DFT results

formula  space group  case  functional  remark  result  observed
TlHgCl₃  Pnma  on the r2SCAN+rVV10 structure  G₀W₀@r2SCAN  -  theoretical minimum direct band gap 4.37 eV  band gap 2.74 eV (single crystal, 292 K, optical absorption edge)
CsCl-type LuIr  -  -  r2SCAN  -  formation energy -1.01 eV/atom  formation enthalpy -171 kJ/mol (298 K, high temperature calorimetry)
cubic BaF₂  -  -  PBEsol  -  K0 62 GPa  bulk modulus 58.4 GPa (single crystal, 298 K, from single-crystal elastic constants)
TiN  -  -  r2SCAN+rVV10  -  formation energy -2.02 eV/atom  formation enthalpy -336 kJ/mol (NaCl type, 298 K)
CuP₂  P2₁/c  -  r2SCAN  -  theoretical energy gap 1.01 eV  band gap 1.51 eV (optical absorption edge at room temperature)
Li₂WO₄-I  -  -  revPBE+D3  -  theoretical minimum direct band gap 5.19 eV  -
AlB2-type HfB₂  P6/mmm  -  PBE+D3  -  formation energy -1.08 eV/atom  formation enthalpy -80 kcal/mol (298 K)
rock salt NdN  -  -  HSE06  4f levels left out  theoretical minimum direct band gap 0.69 eV  -
orthorhombic PbBr₂  -  on the r2SCAN+rVV10 structure  HSE06 with spin-orbit coupling  -  theoretical minimum direct band gap 3.52 eV  band gap 4.23 eV (from exciton spectrum)
zinc-blende InAs  F-43m  -  BLYP  -  formation energy -0.28 eV/atom  formation enthalpy -58.6 kJ/mol (298 K)
orthorhombic SrPbO3  Pnma  on the r2SCAN structure  r2SCANh  -  theoretical energy gap 1.44 eV  band gap 1.76 eV (optical)
Zr2SnC MAX phase  P63/mmc  -  BEEF-vdW  -  shear modulus (isotropic average) 81.7 GPa; isotropic Young's modulus 202 GPa; ν_iso 0.238; elastic constant C11 225 GPa; elastic constant C12 63.4 GPa; elastic constant C13 87.9 GPa  Young's modulus 178 GPa (211 MAX phase)
B19 TiPt  Pmma  -  LAK  -  a-axis lattice constant 4.641 angstrom; b-axis length 2.802 angstrom; c 4.896 angstrom  a = 4.55 Å (powder, X-ray diffraction, on the paper's own axes)
Rb2CuVS4  Fddd  -  r2SCAN+rVV10  -  volume 25.9 Å^3/atom  volume 26.55 Å³/atom (293 K, diffraction)
NaIn(TeO₃)₂  Pbca  -  HSEsol  -  theoretical energy gap 4.34 eV  -
LuNi  Pnma  -  LDA  -  formation energy -0.50 eV/atom  formation enthalpy -95 kJ/mol, or -0.49 eV per atom (give or take 0.023, by high-temperature direct synthesis calorimetry)
NaBO₂  R3̄c  -  RPBE  -  a-axis lattice constant 12.131 angstrom; c 6.908 angstrom  a = 11.925, c = 6.439 Å (X-ray diffraction)
Ti2Ga  P63/mmc  -  r2SCAN  -  formation energy -0.46 eV/atom  formation enthalpy -117 kJ/mol (powder, 298 K, direct synthesis calorimetry)
Ca2Ge  Pnma  -  revPBE+D3  -  theoretical minimum direct band gap 0.14 eV  -
nantokite (CuCl)  -  -  revPBE  without LO-TO splitting  highest-frequency Γ mode without LO–TO splitting 108 1/cm  highest zone-centre phonon 166 cm⁻¹ (4.2 K, inelastic neutron scattering)
USi3  Pm-3m  -  LAK  in its own antiferromagnetic order  net spin moment 0.00 μB per atom  -
marcasite-type RuSb2  Pnnm  -  r2SCAN, corrected for spin-orbit coupling  -  formation energy -0.28 eV/atom  formation enthalpy -50.4 kJ/mol (give or take 0.016, by direct synthesis calorimetry)
MnP-type PdGe  Pnma  -  HSEsol  -  a-axis lattice constant 5.713 angstrom; b-axis length 3.534 angstrom; c 6.161 angstrom  a = 5.782, b = 3.481, c = 6.259 Å (diffraction, on the paper's own axes)
cubic CeO₂  -  -  r2SCAN  -  zone-center transverse-optic mode frequency ωTO 267 1/cm  zone-centre TO phonon 275 cm⁻¹ (F1u mode)
CrB-type ScSi  Cmcm  -  MS2  -  volume 18.0 Å^3/atom  -
BaHo2ZnO5  Pnma  -  PBE  -  volume 14.0 Å^3/atom  volume 13.85 Å³/atom (diffraction)
beta-SrCN2  R-3m  on the r2SCAN structure  DD-r2SCANH with spin-orbit coupling  -  theoretical minimum direct band gap 6.79 eV  -
Cs₂CuCl₄  Pnma  -  vdW-DF-cx  -  volume 31.9 Å^3/atom  volume 32.86 Å³/atom (diffraction)
L12 YPd₃  Pm3̄m  -  LAK  -  a-axis lattice constant 4.196 angstrom  a = 4.069 Å
post-perovskite CaIrO₃  -  -  AM05  -  theoretical energy gap 0.00 eV  band gap 0.34 eV (post-perovskite, resistivity)
rock salt SrS  Fm3̄m  on the r2SCAN+rVV10 structure  LC-ωPBE  -  theoretical minimum direct band gap 8.99 eV  smallest direct gap 4.83 eV (NaCl structure, 2 K, at X)
D022 NbAl₃  -  -  SCAN  -  volume 15.7 Å^3/atom  -